First-principles data

Ba4P2O (space group Pbca) was studied in r2SCAN+rVV10, where its E_f equals -1.72 eV atom⁻¹.
rhombohedral CdAlSbTe (space group R3m) was studied in AMSET without the carriers' screening of phonons (r2SCAN's bands fitted to HSE06's, with spin-orbit coupling), where its S (AMSET, ne = 10¹⁹ cm⁻³, T = 600 K) equals -141 μV/K, its intrinsic electron–polar-phonon scattering rate at 600 K equals 28.8 per ps and its Fröhlich scattering fraction for electrons in the impurity-free crystal at 600 K equals 93 %.
Within r2SCAN meta-GGA, Pb4Os6O19 (space group I23) is found to have a V/N of 13.5 Å³ per atom.
trigonal Li6MgPb2 (space group P-3m1) was studied in r2SCAN meta-GGA, where its G equals 21 GPa and its Young's modulus equals 50 GPa.
Within DFT (HSE06), Sr2La2Cr3MoO12 (space group C2/m) (start: HSE06) is found to have an energy gap Eg of the HSE06 starting point for one-shot GW of 1.39 eV.
Within r2SCAN+DMFT at 600 K with a fixed double counting, orthorhombic LuMnGe2 (space group Cmmm) is found to have a change in resistivity ρ on lowering the assumed scattering rate from Γ to Γ/10 of 1 %, a DMFT power factor in the paramagnetic state at 600 K of 0.3 μW/(cm K²) and a paramagnetic-state electron thermal conductivity at 600 K from dynamical mean-field theory of 6.1 W/mK.
CaPb2O3 (space group Pnma) was studied in HSE06+D3, where its theoretical minimum direct energy gap equals 2.54 eV, its theoretical E_gap with SO coupling equals 2.45 eV, its ρ equals 7.65 g/cm^3 and its formation energy with respect to competing phases equals 62 meV atom⁻¹.
Within HSE06 hybrid DFT, monoclinic ZrO2 is found to have a V/N of 11.7 Å³ per atom. As measured, it has a volume of 11.70 Å³/atom (diffraction).